Simulation summary

compound  symmetry  system  theory  remark  result  lab value
PbSnGe2P2As2  Cm  m/n superlattice, m = 2, n = 2  r2SCAN+SOC  -  electronic density of states near the Fermi level (within about 0.4 eV) 0.291 states/eV per atom  -
PtSSe  -  ultrathin sheet, bilayer, one layer rotated by 180°, S directly above Pt  HSE  -  computed lowest direct bandgap 1.744 eV  -
molybdenum disulfide  -  ultrathin sheet, bilayer, parallel stacking, S above a hollow site  HSE  -  computed lowest direct bandgap 2.319 eV  -
silica  Fd-3m  -  GGA-PBEsol  -  average volume per atom 17.1 A^3/atom  volume = 15.04 Å³/atom (diffraction)
Ga3Al3As2Sb4  Pc  m/n superlattice, m = 2, n = 2  PET-OMat-S (machine-learned potential)  -  bulk modulus 50 GPa  -
ordered ZnS0.5Te0.5  P-4m2  -  GGA-PBE  -  CBM effective mass 0.13 m0  -
WSSe  -  sheet, two layers, parallel, Se over S  HSE06@PBE  doubtful  electron affinity (EA) 4.35 eV  -
BAlSb2  P3m1  -  RPBE+SOC  -  electronic density of states near the Fermi level (within about 0.4 eV) 0.121 states/eV per atom  -
CuSrBaO2Br  R3m  m/n superlattice, m = 1, n = 1  MACE-MPA-0+D3(BJ) (machine-learned potential)  -  formation enthalpy -2.22 eV atom⁻¹  -
Ta-Mo-Co compound Ta2MoCo  Fm-3m  -  DFT-LDA  -  electronic density of states near the Fermi level (within about 0.4 eV) 0.821 states/eV per atom; spin polarization around the Fermi energy 15.76 %; maximum site-projected spin moment 0.771 Bohr magnetons  -
Mo6AlIr  Pm-3  1 + 1 superlattice  PET-MAD-S 1.6 (machine-learned potential)  -  GH 116.7 GPa; aggregate Young's modulus Y (VRH) 292.7 GPa; maximum phonon frequency at Γ (simulation cell) 320.3 cm⁻¹; Poisson's ratio νH in the Hill approximation 0.254; polycrystalline longitudinal sound velocity 5.714 km/s; polycrystalline transverse sound velocity 3.280 km/s  -
PtTiSe2Te2  P3m1  m/n superlattice, m = 1, n = 1  GGA-PBE  doubtful: it includes the strain energy of another functional's geometry  formation enthalpy -0.58 eV atom⁻¹  -
NbSF2  P4/mmm  -  GGA-PBE  doubtful  electronic density of states near the Fermi level (within about 0.4 eV) 0.476 states/eV per atom  -
zirconium titanium vanadium germanide ZrTi2VGe4  Pmmm  -  RPBE  -  electronic density of states near the Fermi level (within about 0.4 eV) 0.673 states/eV per atom  -
GeSi2C3  P63mc  -  GGA-PBE  -  directionally averaged hole effective mass (harmonic mean) 0.573 m0  -
ordered In0.5Ga0.5S  -  ultrathin sheet, two monolayers in the same orientation, sulfur above sulfur  HSE06@PBE  -  computed lowest direct bandgap 2.472 eV  -
ordered Mg0.5Zn0.5O  P3m1  -  SevenNet-0 (machine-learned potential)  -  formation enthalpy -2.07 eV atom⁻¹  -
TaSSe  -  ultrathin sheet, bilayer, parallel stacking, Se over S  PBE+D3(BJ)  -  a-axis lattice constant 3.370 angstrom; mean nearest-neighbour distance 2.512 angstrom; thickness between the outermost atoms 9.908 angstrom; distance between the centres of the two layers 6.659 angstrom  -
CuAu-ordered GaSb0.5As0.5  P-4m2  m/n superlattice, m = 1, n = 1  PET-OMAD-S (machine-learned potential)  -  average volume per atom 25.5 A^3/atom  -
Au-Ni-Pd-Sn compound AuNiPdSn  P3m1  -  GGA-PBEsol  -  average volume per atom 17.7 A^3/atom  -
La-Th-Ag compound LaThAg4  P6/mmm  m/n superlattice, m = 1, n = 1  r2SCAN+D3(BJ)  -  computed VBM–CBM gap 0.00 eV  -
zirconium niobium nitride ZrNbN2  C2/m  -  GGA-PBEsol  -  average volume per atom 11.1 A^3/atom  -
V2NbHfTa2C4  Pc  m/n superlattice, m = 2, n = 2  GGA-PBE  -  average volume per atom 12.4 A^3/atom  -
niobium tungsten sulfide NbWS4  P-6m2  -  GFN1-xTB (tight binding)  -  electronic density of states near the Fermi level (within about 0.4 eV) 0.491 states/eV per atom  -
Cs2Na2TeS  P4mm  1 + 1 superlattice  GGA-PBE  -  density ρ 3.607 g/cm3; mean nearest-neighbour distance 3.229 angstrom; a-axis lattice constant 5.085 angstrom; cell length c 8.393 angstrom; mean bond length at the Te site for 4-fold coordination 3.136 angstrom; mean bond length at the S site for 4-fold coordination 2.947 angstrom  -
D019 GaTi3  P63/mmc  -  GGA-PBEsol  -  formation enthalpy -0.36 eV atom⁻¹  -
hafnium diselenide  -  ultrathin sheet, 180°-twisted bilayer, Se-on-Se stacking  SevenNet-l3i5+D3(BJ) (machine-learned potential)  -  bilayer binding energy 0.257 J m-2  -
SnMg2SiO6  R3  -  GGA-PBEsol  -  average volume per atom 9.8 A^3/atom  -
lead hafnium nitride PbHfN2  Ima2  -  PET-OMat-S (machine-learned potential)  -  average volume per atom 18.3 A^3/atom  -
Zr2NiPtGe2  P-4m2  1 + 1 superlattice  GGA-PBE  doubtful: it includes the strain energy of another functional's geometry  formation enthalpy -0.84 eV atom⁻¹  -
scandium indium aluminum nitride ScInAlN3  P3m1  -  PBEsol0  -  computed VBM–CBM gap 3.61 eV  -
ordered CdS0.5Se0.5  P3m1  -  PBE+D3(BJ)  -  computed VBM–CBM gap 0.71 eV  -